First-principles data

PBE+D3(BJ) gives cadmium metastannate [Cm] (remark: doubtful: the gap is so narrow that the bands may be crossed or inverted) a calculated lowest direct bandgap of 0.054 eV. In experiments on CdSnO3 (Pnma), the optical gap is 3.0 eV (at an unstated temperature).